Cr₃BO₆ (Pnma) by HSE06 => calculated band gap 4.20 eV
Hf₃Mg₂N (R3m) by r2SCAN => calculated band gap 0.00 eV
Mo₆NbS₈ (P1) by r2SCAN => calculated band gap 0.19 eV; vs measured: Mo6NbS8 (Chevrel phase, R-3): band gap = 0 eV (a metal, no gap)
Nb₆Ba₃Si₄O₂₆ (P6̄2m) by HSE06 => calculated band gap 3.87 eV
RbCu2PaS4 (C2/m) by DD-r2SCANH with spin-orbit coupling => calculated band gap 1.90 eV
Zn₄SrTe₅ (P2₁3) by HSE06 => calculated band gap 2.20 eV
In17Al15O48 (P-1) by r2SCAN => calculated band gap 3.04 eV
ReMo₁₇S₃₆ (P6̄m2) by HSE06+D3 => calculated band gap 0.00 eV
Hf₁₅AcLaSr₁₅O₄₈ (P1) by r2SCAN0 => calculated band gap 6.73 eV
NaGeB₃ (Cmcm) by DD-r2SCANH with spin-orbit coupling => calculated band gap 1.22 eV
Zn₂PI (I4̄2d) by HSE06 => calculated band gap 2.84 eV
orthorhombic ZnSiN₂ by r2SCAN+rVV10 => calculated band gap 3.89 eV
Ruddlesden-Popper TiSr₂O₄ (I4/mmm) by DD-r2SCANH with spin-orbit coupling => calculated band gap 4.34 eV; vs measured: band gap = 3.33 eV (Ruddlesden-Popper n=1 layered perovskite, tetragonal, powder, UV-Vis diffuse reflectance)
GeSi₃O₇ (P3₂) by evGW0 => calculated band gap 3.81 eV
LiSn2O3(OH)3 (Pmn21) by r2SCAN+rVV10 => calculated band gap 3.44 eV
Ca17AuMo5ReO36 (P1) by HSE06 => calculated band gap 2.24 eV
Bi2P3N7 (P-421m) by r2SCAN => calculated band gap 2.49 eV
Be₂Y₂CaP₄ON₁₀ (Cmm2) by r2SCAN => calculated band gap 3.63 eV
orthorhombic NiNdO₃ by r2SCAN+U (remark: 4f levels left out) => calculated band gap 0.00 eV; vs measured: NiNdO3 (insulating perovskite, P21/c): band gap = 0.2 eV (optical measurement)
LiAlGeSiN4 (Pc) by G0W0 with spin-orbit coupling => calculated band gap 5.72 eV
Zr3AsN3 (C2/m) by HSE06 => calculated band gap 0.61 eV
GaZnIO₆ (P321) by HSE06 => calculated band gap 3.55 eV
Be₅Cu₁₂CaGe₆Se₂₄ (C2) by HSE06 => calculated band gap 1.03 eV
W₉TeO₃₀ (Pmma), start: r²SCAN by GW (G0W0 from r2SCAN) => calculated band gap 1.25 eV